Simulation summary

zinc silicon nitride (P3m1) by PBEsol+U → average electron effective mass 0.27 m_e
HfTiCN (P3m1) by DFT (r2SCAN) (remark: without LO-TO splitting) → highest optical phonon frequency at Γ 725 cm⁻¹
rock-salt PbSe (Fm-3m), at 2 GPa by DFT (PBE) → volume 28.8 Å3/atom [experimental value: PbSe (Fm-3m) at ambient pressure: volume = 28.67 Å³/atom (298 K, diffraction)]
Ti3CN2 (I4/mmm), using the Zr3CN2 cell parameters by DFT (r2SCAN) → mean density of states in a window of roughly ±0.2 eV centred on E_F 0.458 states/eV per atom, polarization-averaged intraband plasma energy 4.624 eV, ab-plane unscreened plasma frequency 5.398 eV, Drude plasma frequency for light polarized along c 2.424 eV, (ρλ)_avg over directions 11.21 10⁻¹⁶ Ω m², resistivity–mean free path product in the basal plane 8.517 10⁻¹⁶ Ω m²
MgO (Fm-3m), -1.5% biaxial strain in the (001) plane, other dimensions held by GW (G0W0 from PBE) → theoretical electronic band gap 7.50 eV [experimental value: unstrained MgO (rock-salt, Fm-3m): band gap = 7.8 eV (approximate)]
hexagonal tungsten carbide (P-6m2), +1.5% isotropic strain within the (10-10) plane by CHGNet 0.3.0 (machine-learned potential) → energy relative to the unstrained structure 5.912 meV atom⁻¹, average in-plane stress (tensile positive) 4.830 GPa
purple plague (AuAl2) (Fm-3m) by DFT (r2SCAN) → room-temperature resistivity 5.9 uOhm cm [experimental value: resistivity = 7.9 μΩ cm (face-centred cubic)]
cubic indium phosphide (F-43m), uniaxial [001] strain of -3% by DFT (PBE) → average electron effective mass 0.04 m_e [experimental value: unstrained InP (F-43m): electron mass = 0.078 m_e (298 K)]
ScAlN2 (P4/mmm), uniaxial [110] strain of +2.4% by DFT (LDA) → volume 9.8 Å3/atom
ZrLi (Pm-3m), using the ZrRu cell parameters by DFT (PBE) → mean density of states in a window of roughly ±0.2 eV centred on E_F 0.985 states/eV per atom, average Fermi velocity 3.398 10⁵ m/s
YSn3 (Pm-3m), using the YIn3 cell parameters by DFT (PBEsol) → theoretical electronic band gap 0.00 eV
lithium (Fm-3m) by DFT (r2SCAN) → volume 20.9 Å3/atom [experimental value: volume = 21.35 Å³/atom (diffraction)]
anatase (titanium dioxide), P = 2.5 GPa by DFT (PBEsol) → length of lattice vector a 3.766 Å, unit cell dimension c 9.469 Å, density 3.950 g/cm³, average nearest-neighbour interatomic distance 1.923 Å, shortest O nearest-neighbour distance 1.923 Å, maximum distance from O to its first-shell neighbors 1.977 Å [experimental value: TiO2 (anatase, I41/amd) at ambient pressure: a = 3.78, c = 9.52 Å, density = 3.9 g/cm³ (specific gravity)]
YScInN3 (P3m1) by PBE+SOC (remark: doubtful) → hole eff. mass (directional harmonic avg.) 0.423 m_e
TiTaCu2 (Pmmm), using the TiTaAl2 cell parameters by WC → theoretical electronic band gap 0.00 eV
Mg7Zn (P-6m2) by DFT (PBEsol) → mean density of states in a window of roughly ±0.4 eV centred on E_F 0.373 states/eV per atom, Γ-point frequency of the computational cell's topmost phonon branch 274.9 cm⁻¹, mixing energy relative to Zn and Mg in the P63/mmc structure 5.538 meV atom⁻¹